First-principles data

| compound | space group | system | functional | remark | V/N [Å³/atom] | experiment |
|---|---|---|---|---|---|---|
| Ta$_{4}$RhFe$_{3}$ | No. 123 | - | HSE | doubtful | 15.2 | - |
| C10H6As4O4 | Fmmm | - | r2SCAN+D3(BJ) | - | 14.7 | - |
| Sc$_{5}$RuAg$_{4}$ | No. 123 | - | GGA-PBEsol | - | 18.6 | - |
| MgSn$_{5}$O$_{6}$ | No. 99 | +2% equibiaxial strain in (001) | MACE-MPA-0+D3(BJ) (machine-learned potential) | - | 18.0 | - |
| CuGa$_{2}$Te$_{4}$ | No. 42 | - | GGA-PBEsol | - | 28.1 | - |
| LaNiAs$_{2}$ | No. 129 | +2% equibiaxial strain in (001) | HISS+SOC | - | 20.8 | - |
| TaCo$_{2}$ | No. 227 | -0.75% equibiaxial strain in (001) | r²SCAN | doubtful | 12.7 | unstrained TaCo2 (Fd-3m): volume 12.59 Å³/atom (diffraction) |
| Ta3WAl12 | Immm | +3% biaxial strain in the (001) plane | SevenNet-l3i5 (machine-learned potential) | - | 16.3 | - |
| HfSn$_{3}$O$_{8}$ | No. 3 | P = 12 GPa | r²SCAN | - | 11.3 | - |
| NbSn$_{2}$Se$_{6}$ | No. 12 | - | r2SCAN+D3(BJ) | - | 25.4 | - |
| La$_{3}$CuHfSe$_{7}$ | No. 173 | - | r²SCAN | - | 26.9 | - |
| V2Pt3 | Immm | at 1.5 GPa | r²SCAN | - | 14.3 | - |
| YLuCu$_{4}$O$_{8}$ | No. 82 | - | r²SCAN | - | 10.7 | - |
| PtAl$_{2}$SnO$_{6}$ | No. 146 | - | GGA-PBEsol | - | 10.4 | - |
| BaCuPb$_{2}$ | No. 63 | - | GAM | - | 33.3 | - |
| InNaO | No. 47 | P = 2.5 GPa | DFT-LDA | - | 15.2 | - |
| Hf$_{2}$NbVN$_{4}$ | No. 2 | P$\bar{1}$ ordering, 60% unlike pairs | GGA-PBEsol | - | 10.6 | - |
| YCu$_{2}$Sn$_{2}$ | No. 129 | -1% equibiaxial strain in (001) | HSE12s | - | 20.3 | - |
| C$_{2}$H$_{2}$Cl$_{4}$ | No. 14 | - | r2SCAN+rVV10 | - | 16.9 | volume 18.25 Å³/atom (150 K, diffraction) |
| TiTaCu$_{5}$Pt | No. 25 | -2.4% equibiaxial strain in (001) | EAM (force field) | - | 13.1 | - |
| Ba$_{2}$AuAg$_{3}$Ge$_{4}$ | No. 115 | - | PET-OMAD-S (machine-learned potential) | - | 22.2 | - |
| Ni$_{2}$Al$_{3}$ | No. 139 | uniaxial strain ∥ [100]: -2.4% | GGA-PBEsol | - | 12.5 | - |
| In$_{7}$N$_{3}$Sb$_{2}$As$_{2}$ | No. 1 | - | GGA-PBEsol | - | 23.0 | - |
| InGa6Sb5As2 | R3m | -1.5% biaxial strain in the (0001) plane | SevenNet-0 (machine-learned potential) | - | 28.5 | - |